Simulation summary

AuI in P42/ncm, sheet, 3 layers by r2SCAN+rVV10 => electron band mass 0.65 mₑ
ordered Al$_{0.5}$Ga$_{0.5}$N in P3m1, Zn atom occupying a Ga lattice site, 1 in 9 by DFT (LDA) (remark: doubtful) => total spin magnetic moment of the cell 0.131 μB, maximum atom-resolved spin moment 0.010 μB
RhCo, (001) film, about 8 Å thick ({10-11} on the underlying hexagonal axes), with Pt for the outermost Co by DFT-PBEsol => magnetization M 0.71 μB per atom
(11$\bar{2}$0)-oriented KCaCO$_3$F surface in P$\bar{6}$m2, 5.2 Å film by DFT-PBE => IP 5.57 eV
CdI2-type VTe$_2$, sheet, 4 layers by r2SCAN+D3(BJ) => workfunction 5.01 eV; vs experiment: VTe2 (P-3m1): work function 4.7 eV (film, 1 layer, (001) face, 300 K, synchrotron photoemission)
Cu2O in Pn-3m, (111) surface, 12.2 Å film by PBEsol+U => calculated band gap 0.83 eV; vs experiment: bulk Cu2O (cuprite, Pn-3m): band gap 2.2 eV
CaAg in Cmcm, neutral interstitial Ca, 24-atom cell, Ca-rich by r2SCAN+D3(BJ) (remark: doubtful: it includes the strain energy of another functional's geometry) => formation enthalpy 1.55 eV
(110)-oriented CoNiAl$_2$ surface in P4/mmm, 8.0 Å film by DFT-PBEsol => DOS near E$_F$ (about ±0.2 eV) 0.608 states/eV per atom
CuPt-ordered Ga2AsSb in R3m, (11-20) surface, 6.4 Å film by PBE+D3(BJ) => IP 4.79 eV
wurtzite AlN in P63mc, (11-20) surface, 6.3 Å film by DFT-PBEsol (remark: doubtful: it includes the strain energy of another functional's geometry) => surface energy γ 2.37 J/m^2
(010)-oriented ordered Ga$_{0.6}$Al$_{0.4}$P surface in Cm, 5.7 Å film by DFT-PBE => electron affinity χ 5.10 eV
Sn$_2$HfGeN$_4$ in Cm by DFT-r2SCAN (remark: doubtful: it includes the strain energy of another functional's geometry) => E$_f$ -0.47 eV per atom
Ba$_2$ZrSnO$_6$ in P4/mmm, neutral O vacancy (next to 2 Zr), 30-atom cell by B3LYP => calculated maximum gap around the Fermi energy 3.456 eV, calculated E$_{LUMO}$ − E$_{HOMO}$ 1.014 eV; vs experiment: undoped BaZr0.5Sn0.5O3 (alloy, Pm-3m): band gap 4.2 eV (UV-vis diffuse reflectance at room temperature)
ZrSnO$_4$ in I4$_1$/a by SevenNet-l3i5 (machine-learned potential) => cell volume per atom 11.9 Å³/atom
SnGeSi14 in P-4m2 by GFN1-xTB (tight binding) => calculated E$_{LUMO}$ − E$_{HOMO}$ 0.067 eV
SnSi$_3$H, sheet by HSE03 => electron affinity χ 3.64 eV
CdBe4S3Se2 in R3m by DFT-PBEsol => calculated band gap 2.09 eV
Co3NiSi8 in Cmmm, neutral Ni-on-Si antisite (next to 2 Co and 2 Ni), 24-atom cell by DFT-r2SCAN => DOS near E$_F$ (about ±0.4 eV) 0.390 states/eV per atom
columbite TiO$_2$, N atom occupying an O lattice site, 1 in 16 by DFT-r2SCAN => total spin magnetic moment of the cell 1 μB, maximum atom-resolved spin moment 0.624 μB
Sc$_2$Au$_2$SnGe in P$\bar{4}$m2, Zr atom occupying a Sc lattice site (site 2 of 2), 1 in 8 by DFT-PBEsol => ΔE$_{sub}$ 0.97 eV
ordered In$_{0.5}$Ga$_{0.5}$Se, sheet by PBE+D4 => calculated band gap 1.72 eV
chalcopyrite CuGaTe2 in I-42d by WC (remark: doubtful: it includes the strain energy of another functional's geometry) => E$_f$ -0.16 eV per atom; vs experiment: formation enthalpy -168.2 kJ/mol
(100)-oriented Na$_2$Au surface in I4/mcm, 11.1 Å film by DFT-PBE => surface energy γ 0.35 J/m^2
ordered Cd$_{0.5}$Zn$_{0.5}$S in P3m1, I atom occupying a S lattice site (next to 1 Cd and 3 Zn), 25% I by DFT-r2SCAN => calculated maximum gap around the Fermi energy 1.300 eV, calculated E$_{LUMO}$ − E$_{HOMO}$ 0.000 eV
CdSc$_2$S$_4$ in I$\bar{4}$, Zn atom occupying a Sc lattice site (site 2 of 2), 1 in 10 by DFT-PBE => total spin magnetic moment of the cell 0.998 μB, maximum atom-resolved spin moment 0.092 μB
BN in P$\bar{6}$m2, sheet, 4 layers by DFT-r2SCAN (remark: doubtful) => electron affinity χ 1.20 eV; vs experiment: BN (cubic, F-43m): electron affinity -0.3 eV
WTiTe$_4$ in P$\bar{6}$m2 by rev-vdW-DF2 (remark: doubtful: the average over energy may be far from the value at the Fermi level itself, and can even change the other way) => DOS near E$_F$ (about ±0.4 eV) 0.446 states/eV per atom
(11$\bar{2}$0)-oriented ordered Mg$_{0.5}$Zn$_{0.5}$O surface in R$\bar{3}$m, 4.5 Å film by DFT-PBE => IP 4.01 eV
Cd10SSe9 in P1, As substituting for Se (site 8 of 9), 1 in 18 by DFT-PBEsol => a-axis length 4.269 Å, unit-cell edge length b 7.395 Å, cell length c 17.74 Å, average distance from the dopant site to its 4 nearest neighbors 2.582 Å, volume change per atom -0.128 %
Rb$_3$Cr$_2$Cl$_9$ in P6$_3$/mmc, W atom occupying a Cr lattice site, 1 in 4 by r2SCAN+rVV10 => maximum atom-resolved spin moment 2.636 μB
NaCrSe2 in R-3m by DFT-PBEsol => calculated maximum gap around the Fermi energy 0.747 eV, calculated E$_{LUMO}$ − E$_{HOMO}$ 0.747 eV
HfZr$_2$N$_4$ in Imma by DFT-PBEsol => alloy formation enthalpy from the Fd$\bar{3}$m parent compounds Hf$_3$N$_4$ and Zr$_3$N$_4$ -6.381 meV/atom